Calculated properties

[DFT (PBEsol)] tetragonal In5 Sc1 Ti4 [#123]: shear modulus (Hill average) = 58.64 GPa, Young's modulus (Hill average) = 147.6 GPa, elastic constant C11 = 175.4 GPa, elastic constant C12 = 54.90 GPa, elastic constant C13 = 76.25 GPa, elastic constant C33 = 149.1 GPa
[MEAM (force field)] triclinic Co7 Fe1 Mn2 [#1]: shear modulus (Hill average) = 48.87 GPa, Young's modulus (Hill average) = 135.2 GPa, highest zone-centre vibration of the computed cell = 313.7 cm⁻¹, energy of mixing from MnFe4 and MnCo4 in the C2/m structure = -30.24 meV/atom, Poisson's ratio (Hill average) = 0.384, longitudinal speed of sound in a polycrystal = 5.508 km/s
[PET-OMAD-S (machine-learned potential)] orthorhombic Al1 B1 Ga1 Sb3 [#44]: shear modulus (Hill average) = 32.48 GPa, Young's modulus (Hill average) = 82.79 GPa, Poisson's ratio (Hill average) = 0.275, longitudinal speed of sound in a polycrystal = 4.451 km/s, transverse speed of sound in a polycrystal = 2.481 km/s, elastic Debye temperature = 282.0 K
[EAM (force field)] tetragonal ordered Zr0.2Ti0.8 [#87]: shear modulus (Hill average) = 31.19 GPa, Young's modulus (Hill average) = 84.63 GPa, elastic constant C11 = 131.6 GPa, elastic constant C12 = 73.99 GPa, elastic constant C13 = 90.01 GPa, elastic constant C33 = 115.0 GPa
[MACE-MPA-0 (machine-learned potential)] hexagonal Co1 Cu3 [#187]: shear modulus (Hill average) = 49.92 GPa, Young's modulus (Hill average) = 134.2 GPa, elastic constant C11 = 225.8 GPa, elastic constant C12 = 138.4 GPa, elastic constant C13 = 79.72 GPa, elastic constant C33 = 250.1 GPa
[DFT (PBEsol)] Rb2AgLiTe2 [P-4m2]: shear modulus (Hill average) = 11.50 GPa, Young's modulus (Hill average) = 29.46 GPa, elastic constant C11 = 43.91 GPa, elastic constant C12 = 9.13 GPa, elastic constant C13 = 15.81 GPa, elastic constant C33 = 32.55 GPa
[SevenNet-l3i5+D3(BJ) (machine-learned potential)] orthorhombic F5 K1 Zr1 [#71]: shear modulus (Hill average) = 12.96 GPa, Young's modulus (Hill average) = 34.30 GPa, Poisson's ratio (Hill average) = 0.323, longitudinal speed of sound in a polycrystal = 4.368 km/s, transverse speed of sound in a polycrystal = 2.233 km/s, elastic Debye temperature = 271.9 K
[EAM (force field)] monoclinic Ag7 Cu2 [#12]: shear modulus (Hill average) = 30.44 GPa, Young's modulus (Hill average) = 83.61 GPa, Poisson's ratio (Hill average) = 0.373, longitudinal speed of sound in a polycrystal = 3.865 km/s, transverse speed of sound in a polycrystal = 1.737 km/s, elastic Debye temperature = 230.8 K
[DFT (PBEsol)] rutile MgF2: shear modulus (Hill average) = 50.61 GPa, Young's modulus (Hill average) = 129.5 GPa, elastic constant C11 = 132.8 GPa, elastic constant C12 = 88.14 GPa, elastic constant C13 = 62.28 GPa, elastic constant C33 = 195.2 GPa [experiment: shear modulus 54.31 GPa (rutile, single crystal, 298 K, Hill average from single-crystal constants, ultrasonic pulse), Young's modulus 117 GPa (tetragonal, ceramic), C11 138 GPa (single crystal), C12 88 GPa (single crystal), C13 62 GPa (single crystal), C33 204.9 GPa (single crystal, 300 K)]
[PET-OMat-S (machine-learned potential)] cubic Au1 In1 Sn1 [#216]: shear modulus (Hill average) = 14.88 GPa, Young's modulus (Hill average) = 40.67 GPa, elastic constant C11 = 70.55 GPa, elastic constant C12 = 40.85 GPa, elastic constant C44 = 14.90 GPa, Poisson's ratio (Hill average) = 0.366
[DFT (PBEsol)] trigonal Ca1 F6 Ga1 Li1 [#149]: shear modulus (Hill average) = 32.98 GPa, Young's modulus (Hill average) = 85.07 GPa, elastic constant C11 = 109.0 GPa, elastic constant C12 = 44.98 GPa, elastic constant C13 = 50.49 GPa
[PET-OMat-S (machine-learned potential)] monoclinic Al2 Co3 Nb4 Ru1 [#5]: shear modulus (Hill average) = 52.71 GPa, Young's modulus (Hill average) = 144.4 GPa, highest zone-centre vibration of the computed cell = 407.1 cm⁻¹, Poisson's ratio (Hill average) = 0.370, longitudinal speed of sound in a polycrystal = 5.732 km/s, transverse speed of sound in a polycrystal = 2.607 km/s
[SevenNet-0 (machine-learned potential)] monoclinic Au9 Mg2 [#12]: shear modulus (Hill average) = 8.86 GPa, Young's modulus (Hill average) = 25.93 GPa, Poisson's ratio (Hill average) = 0.463, longitudinal speed of sound in a polycrystal = 2.906 km/s, transverse speed of sound in a polycrystal = 0.762 km/s, elastic Debye temperature = 98.77 K
[EAM (force field)] tetragonal Ag3 Pt1 [#139]: shear modulus (Hill average) = 45.15 GPa, Young's modulus (Hill average) = 122.8 GPa, elastic constant C11 = 180.7 GPa, elastic constant C12 = 125.7 GPa, elastic constant C13 = 130.5 GPa, elastic constant C33 = 183.1 GPa
[PET-OMat-S+D3(BJ) (machine-learned potential)] AlGaSe2 [Cm]: shear modulus (Hill average) = 18.09 GPa, Young's modulus (Hill average) = 45.42 GPa, highest zone-centre vibration of the computed cell = 388.8 cm⁻¹, energy of mixing from GaSe and AlSe in the R-3m structure = -18.10 meV/atom, Poisson's ratio (Hill average) = 0.255
[PET-MAD-S 1.6 (machine-learned potential)] Ca2Ag2Al5Ga [Amm2]: shear modulus (Hill average) = 35.54 GPa, Young's modulus (Hill average) = 90.63 GPa, highest zone-centre vibration of the computed cell = 359.8 cm⁻¹, energy of mixing from CaAgGa3 and CaAgAl3 in the I4mm structure = -32.11 meV/atom, Poisson's ratio (Hill average) = 0.275, longitudinal speed of sound in a polycrystal = 5.282 km/s